Simulation summary

Within PET-OMat-S (machine-learned potential), rhombohedral SbTe3 (R3m, rhombohedral) is found to have a cell volume per atom of 32.4 Å^3/atom.
B2 TiRu (Pm-3m) was studied in r²SCAN, where its cell volume per atom equals 14.5 Å^3/atom. Measurements on it find a volume of 14.42 Å³/atom (diffraction).
rutile manganese difluoride (P4_2/mnm, tetragonal) was studied in r²SCAN, where its isotropic shear modulus μ (Hill approximation) equals 29.06 GPa, its Hill-averaged Young's modulus equals 79.55 GPa, its maximum site-projected spin moment equals 4.603 μB, its Hill-averaged Poisson ratio equals 0.369 and its longitudinal sound velocity vl (polycrystalline) equals 5.938 km s⁻¹. As measured, it has a shear modulus of 29.99 GPa (rutile, 293 K, Hill average of single-crystal constants, pulse ultrasonic), an ordered moment of 5.04 μB (rutile, single crystal, for Mn, high-energy nonresonant magnetic x-ray diffraction), a Poisson's ratio of 0.349 (rutile, 293 K, Hill average of single-crystal constants, pulse ultrasonic) and a longitudinal speed of sound of 5.738 km/s (rutile, 298 K, isotropic Hill average from single-crystal elastic constants, resonance).
Within HSE06@PBE, hexagonal PbSi4C7 (P-6, hexagonal) is found to have a calculated band gap of 0.73 eV.
Fe3Co3Ni2 (Pmmm) (at 6 GPa) was studied in GGA-PBEsol, where its cell volume per atom equals 10.4 Å^3/atom.
hexagonal AlMoGeN (P-6m2, hexagonal) (external pressure of 1.5 GPa) was studied in rev-vdW-DF2, where its cell volume per atom equals 13.7 Å^3/atom.
Within vdW-DF2, YScInN3 (P3m1) is found to have a cell volume per atom of 14.0 Å^3/atom.
Ge5Sn7 (P3m1) was studied in PET-OMAD-S (machine-learned potential), where its E_form equals 0.06 eV per atom.